We ran GGA-PBEsol on V5WFe4 (space group P4/mmm) and found that its longitudinal wave velocity of the polycrystalline aggregate is 6.076 km s⁻¹, its aggregate shear-wave velocity VS is 2.868 km s⁻¹ and its ΘD (elastic) is 419.2 K.

When WMo2Ni2 (space group I4mm) is calculated with r²SCAN, the density of electronic states g(E) within roughly 0.2 eV on either side of the Fermi level is 0.324 states/eV per atom.

When barium orthosilicate (space group P21/m) (biaxial ε∥ = -3.6%, (100) plane) is calculated with LAK, the ΔE vs. the undeformed cell is 13.78 meV atom⁻¹ and the average in-plane normal stress (+ tensile, − compressive) is -3.258 GPa.

When Fe3Au5 (space group P2/m) is calculated with r²SCAN (remark: not the ground state), the E_form is 0.16 eV per atom.

We ran SCAN on MoCr4Al (space group F-43m) (+0.75% [110] uniaxial strain) and found that its density of electronic states g(E) within roughly 0.2 eV on either side of the Fermi level is 0.542 states/eV per atom.

We ran HLE17 on MgBi2O6 (space group P-31m) and found that its electron effective mass m* is 0.23 m0.

When WZnSi2 (space group I-4m2) (in the WZnAl2 lattice) is calculated with GGA-PBEsol (remark: doubtful: the smearing may have much effect on the result), the elastic stiffness coefficient c11 is 127.1 GPa and the elastic stiffness coefficient c12 is 241.8 GPa.

We ran HSE on CsHgN3O6 (space group R3) (remark: doubtful: two programs disagree under PBEsol) and found that its calculated electronic band gap is 2.52 eV.

We ran r²SCAN on Ca4Zr3O10 (space group I4/mmm) (P = 4 GPa) and found that its volume per atom is 13.8 Å3/atom.

We ran r²SCAN on a sheet of Pt2SSe3 (remark: doubtful) and found that its IP is 6.25 eV.

When MoSeTe (space group P3m1) is calculated with r²SCAN+rVV10, the bulk modulus K is 43 GPa.

When Co3Al5 (space group Cmmm) is calculated with GGA-PBEsol, the calculated electronic band gap is 0.00 eV.

We ran GAM on MgHfPb2O6 (space group F-43m) and found that its volume per atom is 14.7 Å3/atom.

We ran MS0 on Zr3Ni2Cu (space group P4/mmm) and found that its density of electronic states g(E) within roughly 0.2 eV on either side of the Fermi level is 1.123 states/eV per atom.

When Cr5Ir (space group P4/mmm) is calculated with PBEsol+SOC (remark: doubtful), the calculated electronic band gap is 0.00 eV.

When GeSi7C2 (space group Imm2) (on the lattice of SnSi7C2) is calculated with GGA-PBEsol, the calculated electronic band gap is 0.00 eV.

When HfTi2N (space group Cmmm) is calculated with r²SCAN+rVV10 (remark: doubtful: it includes the strain energy of another functional's geometry), the E_form is -1.18 eV per atom.

We ran RPA@r²SCAN on Cd2SeTe (space group P3m1) and found that its E_form is -0.61 eV per atom.

When L12 CrPd3 (biaxial ε∥ = -0.8%, (001) plane) is calculated with PBEsol+DMFT, the calculated electronic band gap is 0.00 eV.

When Hg2BeTe3 (space group I4/mmm) is calculated with HSEsol, the calculated electronic band gap is 0.00 eV.

We ran rev-vdW-DF2 on K2TiN2 (space group P-3m1) (biaxial ε∥ = +2.4%, (0001) plane) and found that its volume per atom is 19.0 Å3/atom.

Experiment gives LuCrO4 (I41/amd) a volume of 12.71 Å³/atom (diffraction). We ran r²SCAN on zircon-type LuCrO4 (without spin polarization) and found that its volume per atom is 12.7 Å3/atom.

When AgGa3AsPSe2 (space group P2) (Pmm2 order) is calculated with M11, the calculated electronic band gap is 5.57 eV.

Experiment gives SnO2 (P42/mnm) a band gap of 3.6 eV (tetragonal). We ran GW (G₀W₀@PBEsol) on tetragonal rutile stannic oxide and found that its calculated lowest direct band-gap energy E_dir is 2.428 eV.

We ran r²SCAN on NiCo3Si8 (space group Cmmm) and found that its E_form is -0.43 eV per atom.

Experiment gives KBiF6 (P-4c2) a volume of 17.33 Å³/atom (diffraction). We ran GGA-PBEsol on potassium hexafluorobismuthate (space group R-3) and found that its volume per atom is 16.2 Å3/atom.

When CrSbBi (space group C2/m) is calculated with rev-vdW-DF2 (remark: doubtful: it relaxed to a cell whose proportions differ from the given one's by over 8%), the volume per atom is 23.4 Å3/atom.

We ran GGA-PBEsol on Pt3AuZn4 (space group P4/mmm) (+1.5% [100] uniaxial strain) and found that its calculated electronic band gap is 0.00 eV.

We ran PET-OMat-S (machine-learned potential) on HgInAsSe (space group R3m) (+1.12% shear deformation between [1-100] and [11-20]) and found that its ΔE vs. the undeformed cell is 0.213 meV atom⁻¹ and its τ_shear is 0.223 GPa.

When EuCo4As3 (space group P4/mmm) is calculated with r²SCAN (remark: doubtful: it includes the strain energy of another functional's geometry), the E_form is -0.43 eV per atom.

We ran PET-OMat-S (machine-learned potential) on KLaAs (space group Imm2) and found that its E_form is -0.57 eV per atom.

When Mo2C (space group Pbcn) (+0.5% biaxial strain in the (100) plane) is calculated with r²SCAN, the d_max from C to its first coordination shell is 2.134 Å and the relative change in the (100) interplanar spacing is -0.466 %.